## C8H10N2O3 (space group Cc)
r²SCAN+D3(BJ) results
frequency of the lowest Γ-point optical mode (negative values denote imaginary frequencies): 47.89 cm-1

## MoNbCo2Si4 (space group P-4m2)
DFT (PBEsol) results
calculated E_g: 0.00 eV

## PbSn4S5 (space group C2/m), fixed PbSn4Se5 cell
HSE06 hybrid DFT results
calculated lowest direct band-gap energy E_dir: 0.386 eV

## UMo4Al8 (space group I4/mmm)
MACE-MPA-0 (machine-learned potential) results
C44: 48.50 GPa
VRH Poisson's ratio: 0.281
longitudinal sound speed in the polycrystalline material: 5.661 km s⁻¹
transverse wave speed c_T in a polycrystalline solid: 3.127 km s⁻¹
elastic Debye temperature θ_D: 403.3 K

## Kr (space group Fm-3m), at 4 GPa
HISS results
electron band mass: 0.37 mₑ
experimental value: Kr (solid, Fm-3m) at ambient pressure: electron mass = 0.5 m_e (from Wannier series of methyl iodide impurity, impurity absorption spectra)

## Cr4MoN3 (space group P6_3/mmc)
r2SCAN meta-GGA results
unit-cell parameter a: 2.910 Å
c: 23.03 Å
density: 6.805 g/cc
average distance from each atom to its closest neighbor: 2.114 Å

## SrPb5Te6 (space group C2/m), fixed SrCa5Te6 cell
HSE06 hybrid DFT results
calculated E_g: 1.47 eV

## Al8C2S7O (space group Cm), -1.5% (010) biaxial strain
MS-PBEl results
mean atomic volume: 18.6 Å3/atom

## AgBC4PN3 (space group R3m), +2.4% uniaxial strain along [11-20]
HSE06 hybrid DFT results
electron band mass: 3.13 mₑ

## MgMnSTe (space group P4/mmm)
vdW-DF-cx results
remark: not the ground state
net spin moment: 1.14 Bohr magnetons per atom

## Cd5SSeTe3 (space group R3m), +3% (0001) biaxial strain
r2SCAN meta-GGA results
calculated E_g: 0.68 eV

## Hf2Co3NiSi4 (space group C222)
r2SCAN meta-GGA results
K_0: 202 GPa

## TlSbP2S6 (space group P2_1)
HSE06 hybrid DFT results
E_f: -0.35 eV atom⁻¹

## Cr4Zn2CS (space group P-3m1)
r2SCAN meta-GGA results
remark: not the ground state; doubtful: it relaxed to a cell whose proportions differ from the given one's by over 8%
C13: 44.12 GPa
C33: 175.9 GPa
C44: 68.09 GPa
largest local spin magnetic moment μ_spin: 3.009 μB
VRH Poisson's ratio: 0.211
longitudinal sound speed in the polycrystalline material: 5.439 km s⁻¹

## LuFeC2 (space group P4/nmm)
AM05 results
remark: doubtful: the result may owe much to the strain of another method's geometry
net spin moment: 0.35 Bohr magnetons per atom

## KSbF6 (space group Fm-3m), +1.5% uniaxial strain along [001]
DFT (PBEsol) results
remark: without LO-TO splitting
maximum zone-center phonon frequency (no LO-TO splitting): 640 cm-1

## Y2Pt5Si2 (space group P4/mmm)
DFT (PBEsol) results
remark: without LO-TO splitting
maximum zone-center phonon frequency (no LO-TO splitting): 464 cm-1

## Hf3TiS8, 2D form, -3% in-plane biaxial strain
HSE06 hybrid DFT results
average distance from each atom to its closest neighbor: 2.470 Å
separation of the outermost nuclei along the surface normal: 3.034 Å
minimum first-shell coordination distance d_min of S: 2.404 Å
longest S–X distance (X = first-shell neighbor): 2.533 Å

## CoPt4 (space group I4/mmm), +1.6% (001) biaxial strain
PBEsol+DMFT results
largest long-lived d-shell local moment in the paramagnetic state: 1.370 μB
largest instantaneous d-shell moment m_inst: 1.812 μB
quasiparticle mass enhancement: 2.112

## wurtzite InP, -2.4% (10-10) biaxial strain
GFN1-xTB (tight binding) results
energy relative to the unstrained structure: 11.21 meV atom⁻¹
mean in-plane stress σ_∥ (positive = tensile): -2.815 GPa

## monoclinic ZrO2
evGW@r²SCAN results
calculated E_g: 5.87 eV
experimental value: band gap = 5.5 eV

## PdV2Se6 (space group C2/m)
optPBE-vdW results
remark: doubtful: it includes the strain energy of another functional's geometry
E_f: -0.52 eV atom⁻¹

## β-Bi2O3, (001)-plane biaxial strain: +1%, cell clamped out of plane
DFT (PBEsol) results
remark: doubtful
m_h* (harmonic average over directions): 2.158 mₑ

## Zr3Pd4In2 (space group P-3m1), under 6 GPa
HSE06 hybrid DFT results
mean atomic volume: 17.6 Å3/atom